Computed values

SiO2 [Ama2], +1% biaxial strain in the (100) plane by HSE06@PBE -> calculated band gap 7.44 eV [experiment: unstrained SiO2 (amorphous): band gap 8.9 eV (approximate)]
SnAsF [P3m1] by GGA-PBE -> calculated band gap 0.00 eV
ZnSiN2 [P3m1], at 4.5 GPa by HSE06 -> calculated band gap 1.98 eV
CuGaO2 (copper gallium oxide) [P4mm] by HSEsol -> calculated band gap 0.00 eV [experiment: CuGaO2 (delafossite): optical gap 3.6 eV (direct absorption edge)]
KNaZn2F6 (potassium sodium zinc fluoride) [Fm-3m], uniaxially strained by +3% along [001] by LAK -> calculated band gap 4.10 eV
RuCoIrPtSi8 [Pmm2], ε_biax = +1.2% in the (001) plane by GGA-PBE -> calculated band gap 0.00 eV
1T-HfSe2 [P-3m1] by HSE03 -> calculated band gap 0.76 eV [experiment: band gap 1.1 eV]
Ti2Nb2VN5 (titanium niobium vanadium nitride) [R3m], ε_biax = +1.5% in the (0001) plane by r²SCAN -> calculated band gap 0.00 eV
MgZnO2 (magnesium zinc oxide) [R3m], (0001)-plane biaxial strain: +1.6%, cell clamped out of plane by GGA-PBEsol -> calculated band gap 1.48 eV [experiment: Mg0.5Zn0.5O (alloy): band gap 4.5 eV (film)]
Ga8Te4Se3S [P3m1] by HSE06@PBE -> calculated band gap 0.77 eV
Ga4Se3S [P3m1] by PBE+D3(BJ) -> calculated band gap 0.97 eV
SnMoSe4 (tin molybdenum selenide) [P-6m2], P = 6 GPa by GGA-PBE -> calculated band gap 0.00 eV
diamond-structure Pb [Fd-3m] by LDA -> calculated band gap 0.00 eV [experiment: Pb (Fm-3m): band gap 0 eV (a metal, no gap)]
Bi3SbTe6, free-standing 2D crystal, in-plane ε_xx = ε_yy = +0.8% by HSE06@PBE -> calculated band gap 1.18 eV
AgInAsCl [I2_12_12_1], ε_biax = -2% in the (001) plane by GGA-PBE (remark: doubtful: the gap is so narrow that the bands may be crossed or inverted) -> calculated band gap 0.04 eV
Ge7Sn [P3m1], ε_biax = +3% in the (0001) plane by HSE06 (remark: doubtful: the step to a band edge, which was taken from another method's bands, may not hold here) -> calculated band gap 0.00 eV [experiment: Ge7Sn (alloy, Fd-3m): band gap 0.46 eV (film, 295 K, photoluminescence peak)]
TaW2MoS8 (tantalum tungsten molybdenum sulfide) [P3m1] by optB88-vdW -> calculated band gap 0.00 eV
InAl3P4 [R3m], -0.75% biaxial strain in the (10-10) plane by mBJ -> calculated band gap 1.86 eV
intermetallic Fe3PtNi8 [Pmmm], ε_biax = -3% in the (100) plane by GGA-PBEsol -> calculated band gap 0.00 eV
Na3YCl6 [Fm-3m] by PBE0@PBE -> calculated band gap 5.92 eV
CdIn2SiO6 [P4/mmm], at 8 GPa by GGA-PBE -> calculated band gap 0.00 eV
Nb5MoC3B3 [P3m1] by LAK -> calculated band gap 0.00 eV
zinc-blende MnN, ε_biax = +1% in the (110) plane by GGA-PBE -> calculated band gap 0.00 eV
Se [P3_121], (0001)-plane biaxial strain: +2%, cell clamped out of plane by PBE+D3(BJ) -> calculated band gap 0.54 eV [experiment: unstrained Se (P3121): band gap 1.8 eV (298 K)]
InGaNSb [P3m1] by HSE06 -> calculated band gap 0.00 eV
rock-salt KF, uniaxially strained by +1% along [111] by HSE06@PBE -> calculated band gap 8.38 eV [experiment: unstrained KF (rock-salt, Fm-3m): band gap 11.0 eV (approximate)]
Co3Pt2Si10 (cobalt platinum silicide) [I4/mmm] by r²SCAN -> calculated band gap 0.00 eV
BiInGa2O6 (bismuth indium gallium oxide) [R3], shear strain of +1.2% between the [1-100] and [0001] directions by GGA-PBEsol -> calculated band gap 1.81 eV
SbNiS3 [C2/m] by optB86b-vdW -> calculated band gap 0.00 eV
CoNiSi4 (cobalt nickel silicide) [P4/mmm], ε_biax = +3% in the (001) plane by r²SCAN -> calculated band gap 0.00 eV
intermetallic Li2In3Sn2Pb [Pmmm], ε_biax = +1.5% in the (001) plane by GGA-PBE -> calculated band gap 0.00 eV
HgMg2SeTe2 [P3m1], -1.2% biaxial strain in the (0001) plane by GW (G0W0@PBE) -> calculated band gap 0.89 eV